Crystal & Space group & Case & observed & Theory & Result \\
\hline
trigonal GaAlN$_2$ & P3m1, #156 & under biaxial strain of -1.2% in the (0001) plane & - & DFT (PBEsol) & lattice constant a 3.110 Å; lattice constant c 5.131 Å; density 4.817 g/cm³; mean distance to the nearest neighbour 1.900 Å; shortest distance from Ga to its first shell of neighbours 1.922 Å; longest distance from Ga to its first shell of neighbours 1.957 Å \\
orthorhombic cadmium selenide & Cmc2$_1$, #36 & - & CdSe (cadmoselite, wurtzite type, P63mc): density = 5.66 g/cm³ (X-ray density) & DFT (PBEsol) & lattice constant a 4.310 Å; lattice constant b 7.459 Å; lattice constant c 7.031 Å; density 5.624 g/cm³; mean distance to the nearest neighbour 2.636 Å; mean distance from Se to its 4 nearest neighbours 2.638 Å \\
zinc-blende gallium phosphide & - & - & a = 5.45 Å (zincblende, table headed low temperature), density = 4.138 g/cm³ (cubic, 300 K) & DFT (PBEsol) & lattice constant a 5.437 Å; density 4.161 g/cm³; mean distance to the nearest neighbour 2.354 Å; mean distance from Ga to its 4 nearest neighbours 2.354 Å \\
Si2N2O & Cmc21 & at 4 GPa & Si2N2O (Cmc21): a = 8.891, b = 5.478, c = 4.83 Å (diffraction, on the paper's own axes); Si2N2O (sinoite, Cmc21) at ambient pressure: density = 2.84 g/cm³ (calculated from X-ray cell) & DFT (PBEsol) & lattice constant a 8.847 Å; lattice constant b 5.442 Å; lattice constant c 4.817 Å; density 2.869 g/cm³; mean distance to the nearest neighbour 1.664 Å; shortest distance from O to its first shell of neighbours 1.629 Å \\
tetragonal Al$_2$AsSb & P$\bar{4}$m2, #115 & - & - & DFT (PBEsol) & lattice constant a 4.190 Å; lattice constant c 5.926 Å; density 4.001 g/cm³; mean distance to the nearest neighbour 2.534 Å; shortest distance from Al to its first shell of neighbours 2.501 Å; longest distance from Al to its first shell of neighbours 2.633 Å \\
3R-YCuO$_2$ & - & - & a = 3.533, c = 17.136 Å (delafossite) & DFT (PBEsol) & lattice constant a 3.511 Å; lattice constant c 16.93 Å; density 5.082 g/cm³; mean distance to the nearest neighbour 1.922 Å; mean distance from Y to its 6 nearest neighbours 2.268 Å \\
trigonal AgCu$_2$Al & P$\bar{3}$m1, #164 & - & - & DFT (PBEsol) & lattice constant a 2.755 Å; lattice constant c 8.346 Å; density 7.927 g/cm³; mean distance to the nearest neighbour 2.583 Å \\
silver indium telluride chalcopyrite & - & - & a = 6.419, c = 12.59 Å (chalcopyrite), density = 6.12 g/cm³ (chalcopyrite, X-ray) & DFT (PBEsol) & lattice constant a 6.430 Å; lattice constant c 12.77 Å; density 6.014 g/cm³; mean distance to the nearest neighbour 2.761 Å; mean distance from Ag to its 4 nearest neighbours 2.745 Å \\
trigonal SrZn$_2$P$_2$ & P$\bar{3}$m1, #164 & - & a = 4.1 Å (powder, Guinier X-ray diffraction) & DFT (PBEsol) & lattice constant a 4.048 Å; lattice constant c 7.021 Å; density 4.672 g/cm³; mean distance to the nearest neighbour 2.551 Å \\
LuAuGe & P63mc & - & a = 4.377, c = 7.117 Å (single crystal, 295 K, single-crystal X-ray diffraction) & DFT (PBEsol) & lattice constant a 4.382 Å; lattice constant c 7.020 Å; density 12.65 g/cm³; mean distance to the nearest neighbour 2.707 Å \\
tetragonal platinum(II) sulfide & P4$_2$/mmc, #131 & - & a = 3.47, c = 6.1 Å (cooperite), density = 10.04 g/cm³ (300 K) & DFT (PBEsol) & lattice constant a 3.470 Å; lattice constant c 6.066 Å; density 10.32 g/cm³; mean distance to the nearest neighbour 2.305 Å; shortest distance from Pt to its first shell of neighbours 2.305 Å; longest distance from Pt to its first shell of neighbours 2.305 Å \\
trigonal CdHgS$_2$ & P3m1, #156 & 2 GPa & - & DFT (PBEsol) & lattice constant a 4.107 Å; lattice constant c 6.677 Å; density 6.421 g/cm³; mean distance to the nearest neighbour 2.508 Å; shortest distance from S to its first shell of neighbours 2.501 Å; longest distance from S to its first shell of neighbours 2.524 Å \\
trigonal HfZr$_2$CN$_2$ & P3m1, #156 & - & - & DFT (PBEsol) & lattice constant a 3.238 Å; lattice constant c 7.912 Å; density 9.266 g/cm³; mean distance to the nearest neighbour 2.274 Å \\
ReSTe & F-43m & - & a = 10.057 Å (diffraction) & DFT (PBEsol) & lattice constant a 10.03 Å; density 9.103 g/cm³; mean distance to the nearest neighbour 2.487 Å \\
B1 sodium chloride & - & 4 GPa & NaCl (Fm-3m) at ambient pressure: a = 5.639 Å (single crystal, equal to 2d of 200 planes); NaCl (rock salt, Fm-3m) at ambient pressure: density = 2.165 g/cm³ & DFT (PBEsol) & lattice constant a 5.384 Å; density 2.487 g/cm³; mean distance to the nearest neighbour 2.692 Å; shortest distance from Cl to its first shell of neighbours 2.692 Å; longest distance from Cl to its first shell of neighbours 2.692 Å; change in volume -10.85 % \\
hexagonal boron nitride & P$\bar{6}$m2, #187 & under biaxial strain of +1.5% in the (0001) plane & unstrained BN (cubic, F-43m): density = 3.48 g/cm³ (theoretical full density); unstrained BN (α-BN, graphite type, P-6m2): a = 2.504, c = 6.674 Å & rev-vdW-DF2 & lattice constant a 2.549 Å; lattice constant c 6.495 Å; density 2.254 g/cm³; mean distance to the nearest neighbour 1.472 Å; shortest distance from B to its first shell of neighbours 1.472 Å; longest distance from B to its first shell of neighbours 1.472 Å \\